Simulation summary

YbPdAl (Pnma) was studied in PBEsol, Reuss's bound at 300 K, where its PBEsol-calculated K_Reuss at 300 K equals 84.8 GPa. ZnGa2SiN4 (I-42m) was studied in DFT (r2SCAN), where its magnetic moment per atom equals 0.00 Bohr magnetons per atom. AlS (P6₃/mmc) was studied in DD-RSH-CAM, where its theoretical DD-RSH-CAM minimum direct gap minus fundamental gap equals 1.03 eV. natroaphthitalite (KNa₃(SO₄)₂) was studied in r2SCAN+rVV10, where its crystal density equals 2.80 g/cm3, its energy above the lowest-energy combination of other phases equals 18 meV per atom and its E_coh per atom equals 4.39 eV/atom. K₂Hf(BO₃)₂ (R3̄m) was studied in DFT (r2SCAN), where its ΔE_f equals -2.87 eV/atom. LiTlO (R3̄m) was studied in DFT (r2SCAN), where its electron effective mass for density of states calculations equals 1.11 m_e, its effective electron mass m_n* in the direction of lowest mass equals 0.32 m_e, its heaviest principal electron mass equals 0.60 m_e, its energy of the next band above the CBM at the same k-point, relative to the CBM equals 0.79 eV, its hole DOS mass equals 7.31 m_e and its hole effective mass in the lightest direction equals 0.81 m_e. Within r2SCAN+rVV10, NaLiV₂O₆ (C2/c) is found to have a ΔE_f of -2.54 eV/atom. TlTe₂ (C2/c) was studied in r2SCAN+rVV10, where its crystal density equals 6.92 g/cm3, its energy above the lowest-energy combination of other phases equals 57 meV per atom, its E_coh per atom equals 2.58 eV/atom and its density of states at the Fermi level equals 0.04 per eV per atom. Within r2SCAN+D3, SbAsBr6 (R3) is found to have a crystal density of 3.98 g/cm3 and an energy above the lowest-energy combination of other phases of 23 meV per atom. Within DFT (r2SCAN), GeO₂ (I4̄2d) is found to have an ion-clamped dielectric constant of 2.62, a lowest optic-mode frequency ω_opt,min of 151 cm⁻¹, a top of the phonon spectrum at Γ with the LO–TO correction applied of 956 cm⁻¹ and a wavenumber span over which the real part of the dielectric function ε_1 is negative, within 770 to 1250 cm⁻¹ of 85 cm⁻¹. As measured, GeO2 (P42/mnm) has an electronic permittivity of 4.1 (in the basal plane). BaIr₂B₂ (I4/mmm) was studied in DFT (r2SCAN), where its rms Fermi velocity equals 5.60 10⁵ m/s. Within DFT (r2SCAN), BaZn₂Sn₂ (P4/nmm) is found to have a magnetic moment per atom of 0.00 Bohr magnetons per atom. WAs₂ (C2/m) was studied in r2SCAN+rVV10, where its ΔE_f equals -0.09 eV/atom. Within DFT (r2SCAN), Ir₂B (P6₃/mmc) is found to have an atomic volume of 11.8 Å3/atom. LiPt₂Ag₂ (R3̄m) was studied in DFT (r2SCAN), where its crystal density equals 13.30 g/cm3, its energy above the lowest-energy combination of other phases equals 49 meV per atom, its E_coh per atom equals 4.00 eV/atom and its density of states at the Fermi level equals 0.32 per eV per atom. Mg(BH4)2 (I-4m2) was studied in DFT (r2SCAN), where its crystal density equals 0.54 g/cm3, its energy above the lowest-energy combination of other phases equals -30 meV per atom and its E_coh per atom equals 3.23 eV/atom. Experiment gives Mg(BH4)2 (γ, Ia-3d) a density of 0.5431 g/cm³. Within DFT (r2SCAN), Ba3Au2O6 (Pmmm) is found to have a theoretical band gap of 1.94 eV. Within DFT (r2SCAN), NaIrS₂ (R3̄m) is found to have a magnetic moment per atom of 0.00 Bohr magnetons per atom. Within DFT (r2SCAN), Ba₂CdO₃ (Immm) is found to have a crystal density of 6.39 g/cm3 and an E_coh per atom of 4.50 eV/atom. Within hybrid DFT (HSE06), Cs₂LiTaS₄ (Fddd) is found to have a theoretical direct gap E_g^dir of 3.76 eV and a crystal density of 3.59 g/cm3. Within a calculation of effective masses (r2SCAN on HSE06's structure, without spin-orbit coupling), double perovskite Ba₂InTaO₆ is found to have an abs(E_v↑ − E_v↓) of 0.00 eV. Within r2SCAN+rVV10, ZnGe4S5 (P3m1) is found to have a hole effective mass in the lightest direction of 0.52 m_e, an effective hole mass m_h* along the direction of largest mass of 1.18 m_e, a hole DOS mass of 2.07 m_e, an energy separation to the next band at the valence band maximum of 0.54 eV, a minimum splitting between the top two valence bands near the VBM of 0.11 eV and an abs(E_v↑ − E_v↓) of 0.00 eV. LiBaPO₄ (P31c) was studied in evGW0 from r2SCAN, where its minimum direct band gap (evGW0) equals 7.95 eV. ScTaS₄ (P2/m) was studied in DFT (r2SCAN), where its ion-clamped dielectric constant equals 10.87.